First-principles data

DFT-r2SCAN gives tetragonal RhNiMnTa (space group I-4m2) a computed energy band gap of 0.00 eV.
HSEsol predicts that RbNaZnTe2 (space group C2/c) has a computed energy band gap of 2.48 eV.
DFT-HSE06 predicts that cubic BiFePb2O6 (space group Fm-3m) (remark: doubtful) has a computed energy band gap of 1.22 eV.
DFT-HSE06 predicts that MgSiO3 post-perovskite has a computed energy band gap of 7.04 eV. Experimentally, MgSiO3 (enstatite, Pbca) has a band gap of 8.8 eV (300 K, normal-incidence specular reflectance).
DFT-HSE06 gives wurtzite BP (space group P63mc) (+2.25% shear deformation between [1-100] and [11-20]) a computed energy band gap of 1.54 eV. As measured, unstrained BP (phase not stated) has a band gap of 2.1 eV (indirect, approximate).
DFT-PBEsol gives orthorhombic Ti5Co6Ta (space group Cmmm) (at the lattice parameters of TaCo6Al5) a computed energy band gap of 0.00 eV.
vdW-DF2 predicts that rhombohedral In2STe2 (space group R-3m) has a computed energy band gap of 0.00 eV.
HSE06+D3(BJ) gives triclinic C18H10S4 (space group P-1) a computed energy band gap of 1.43 eV.
DFT-HSE06 predicts that monoclinic Sc4SbTe3S (space group Cm) has a computed energy band gap of 0.00 eV.
HISS predicts that FeCu7 (space group Fm-3m) (remark: not the ground state) has a computed energy band gap of 0.00 eV.
GW (G0W0@r2SCAN) predicts that rhombohedral CdMgC2N4 (space group R-3m) has a computed energy band gap of 4.95 eV.
HSE12s predicts that tetragonal Cu2USi2 (space group P4/nmm) has a computed energy band gap of 0.00 eV. Measurements on Cu2USi2 (I4/mmm) find a band gap of 0 eV (a metal, no gap).
DFT-r2SCAN predicts that tetragonal PtF4 (space group I41md) (+0.75% axial strain in the [110] direction) has a computed energy band gap of 1.78 eV.
LAK predicts that hexagonal AuCaSb (space group P63mc) ((10-10) in-plane biaxial strain of +2.4%) has a computed energy band gap of 0.00 eV.
DFT-HSE06 predicts that Pb6CdS7 (space group I4/mmm) has a computed energy band gap of 1.22 eV.
SCAN predicts that trigonal Al8P4As3Sb (space group P3m1) has a computed energy band gap of 0.60 eV.
DD-r2SCANH+SOC gives rhombohedral CGa4Cl6O (space group R3m) (external pressure of 1 GPa) a computed energy band gap of 4.68 eV.
DFT-r2SCAN predicts that CaBi2SnO6 (space group R3) has a computed energy band gap of 3.47 eV.
HSE06+D3(BJ) predicts that monoclinic C16H10HgN4S4 (space group C2) has a computed energy band gap of 3.20 eV.
DFT-HSE06 gives CdSnTe2 (space group P4/mmm) a computed energy band gap of 0.00 eV.
DD-r2SCANH gives Sc6AsN5 (space group P31m) (-0.5% biaxial strain in the (0001) plane) a computed energy band gap of 3.01 eV.
DFT-PBEsol gives Ti4NiCu3 (space group Pmm2) a computed energy band gap of 0.00 eV.
mTASK predicts that monoclinic AuCl3 (space group P21/c) ((001) in-plane biaxial strain of -0.5%) has a computed energy band gap of 2.09 eV.
HSE06+D3 predicts that GaS (space group R-3m) (+1.2% uniaxial strain along [11-20]) has a computed energy band gap of 2.43 eV. Experimentally, GaS (3-layer polytype, R-3m) has a band gap of 2.55 eV (film, room-temperature photoluminescence).
DFT-PBEsol gives tetragonal Hf3C2 (space group P4/mbm) a computed energy band gap of 0.00 eV.
DFT-PBEsol gives cubic Al2Ir (space group Fm-3m) a computed energy band gap of 0.00 eV.
r2SCAN+rVV10 predicts that rhombohedral CdAl5Ag9 (space group R3) has a computed energy band gap of 0.00 eV.
r2SCAN+rVV10 gives hexagonal Ni5Sc (space group P6/mmm) a computed energy band gap of 0.00 eV.
HSE06+D3(BJ) predicts that trigonal As5SbS4Te5 (space group P3m1) has a computed energy band gap of 0.00 eV.
mBEEF predicts that orthorhombic PtPdV (space group Fddd) has a computed energy band gap of 0.00 eV.
DFT-r2SCAN gives Ta4AlW5 (space group P4/mmm) (-1.2% biaxial strain in the (100) plane) a computed energy band gap of 0.00 eV.
DFT-HSE06 gives tetragonal WHgO4 (space group I41/a) a computed energy band gap of 3.45 eV.